Computed values

compound; symmetry; case; functional; remark; result; experiment
hafnium vanadium oxide (HfVO4); P2_1/c; -; PBEsol; -; "lattice parameter along the a axis 5.544 Å; lattice constant b 4.717 Å; lattice parameter c 5.564 Å; density ρ 7.298 g/cm3; mean nearest-neighbor separation 1.944 Å; β (conventional cell) 113.4 deg"; -
niobium silicide (Nb5Si3); I4/mcm; lattice fixed to that of Nb5Ge3; PBE; -; "mean nearest-neighbor separation 2.610 Å; Si-site bond distance averaged over the first neighbor shell 2.706 Å"; -
strontium calcium niobium oxide (SrCaNb2O6); P4/mmm; -; PBE; -; formation energy from the elements -2.8 eV per atom; -
intermetallic TiNbRu4Al2; R-3m; -; PET-OMat-S (machine-learned potential); -; softest optical mode frequency at q = 0 (negative if unstable) 129.2 1/cm; -
SnPbCTe; R3m; +2% [11-20] uniaxial strain; rev-vdW-DF2; doubtful; E_strain 1.576 meV atom⁻¹; -
alpha-BiB3O6; -; (100)-plane biaxial strain: +1.5%; HSE06; -; computed energy band gap 5.3 eV; unstrained BiB3O6 (C2): band gap 4.55 eV (single crystal)
LiNbO3-type TiMgO3; -; -; PBE+U; -; directional harmonic mean hole mass ⟨1/mh*⟩⁻¹ 1.931 m_e; -
Ge2SeS; Pmc2_1; (001)-plane biaxial strain: +1.2%; LDA; -; computed energy band gap 1.1 eV; unstrained Ge2SeS (alloy, Pnma): band gap 1.38 eV (polarised absorption and photoreflectance)